Computed values

Crystal	Space group	Case	observed	Theory	Remark	Result
Zr₃TaSe₈	R3̄m, rhombohedral	-	-	r2SCAN+rVV10	-	formation energy -1.38 eV/atom
Fe3N	P6322	spins up-up-down-down	Fe3N (P6322): ordered moment = 2 μB (powder, for Fe, SQUID magnetometry)	GGA-PBEsol	-	largest spin moment on one atom 1.796 μB; energy relative to the parallel start 77.57 meV per Fe atom; density of states within about 0.4 eV of the Fermi level 1.185 states/eV per atom
Sc₂CrNi₉	P4/mmm, tetragonal	ε = +1.5% along [001], all other strain components zero	-	GGA-PBEsol	-	density of states within about 0.4 eV of the Fermi level 0.876 states/eV per atom; spin polarisation near the Fermi level 30.43 %; largest spin moment on one atom 1.199 μB; energy relative to the unstrained cell 2.025 meV/atom; uniaxial stress, positive in tension 3.840 GPa
V₂Ga	Cmcm, orthorhombic	-	-	LDA	-	volume 12.9 Å³/atom
zinc polonide	Fm3̄m, cubic	-	-	HSE	-	formation energy -0.11 eV/atom
alpha-tin(II) pyrophosphate	P2₁/c, monoclinic	-	Sn2P2O7 (P-1): volume = 15.01 Å³/atom (93 K, diffraction)	GGA-PBEsol	-	volume 15.1 Å³/atom
LuZrN₂	P4/mmm, tetragonal	-	-	HSE	-	calculated band gap 0.00 eV
ZrSnS₂Se₂	-	freestanding sheet, biaxial in-plane strain ε = -1%	-	WC	-	density of states within about 0.2 eV of the Fermi level 0.145 states/eV per atom
SbGaO2S	P4mm	-	-	GGA-PBEsol	-	density 5.540 g/cm³; mean distance to the nearest neighbour 2.097 Å; lattice constant a 3.722 Å; lattice constant c 5.530 Å; mean distance from the Sb site to its 4 nearest neighbours 2.276 Å
Sr₂ScAuO₆	Fm3̄m, cubic	-	-	r²SCAN	doubtful	hole mass (harmonic mean over directions) 2.320 m_e
ordered AgAlS₁.₅Te₀.₅	C2, monoclinic	under uniaxial strain of -0.8% in the [001] direction	-	MS-PBEl	-	mean electron effective mass 0.22 m_e
Cd₆Co	R3̄, rhombohedral	-	-	HSE	-	density of states within about 0.2 eV of the Fermi level 0.327 states/eV per atom; largest spin moment on one atom 2.090 μB